DFT results

monoclinic zirconium tungsten silicide ZrWSi$_{4}$ (C2/m), on the lattice of NbWSi4; PBE; mean distance to the nearest neighbour: 2.604 Å; mean distance from the Zr site to its 10 nearest neighbours: 2.715 Å
rhombohedral indium oxide In$_{2}$O$_{3}$ (R$\bar{3}$); RPBE+D3; formation energy: -1.4 eV per atom [expt.: In2O3 (Ia-3): formation enthalpy = -927.4 kJ/mol, or -1.922 eV/atom (298 K)]
BaMg2P2 (P-3m1), +1.5% biaxial strain in the (0001) plane; PBEsol; lattice constant a: 4.407 Å; lattice constant c: 7.435 Å; density: 3.292 g/cm³; mean distance to the nearest neighbour: 2.745 Å; shortest distance from Ba to its first shell of neighbours: 3.253 Å; longest distance from Ba to its first shell of neighbours: 3.253 Å [expt.: unstrained BaMg2P2 (P-3m1): a = 4.367 Å (powder, Guinier X-ray diffraction)]
orthorhombic ordered W$_{0.25}$Mo$_{0.75}$S$_{2}$ (Imm2), -0.5% biaxial strain in the (010) plane; vdW-DF-C09 (remark: doubtful); mean electron effective mass: 0.56 electron masses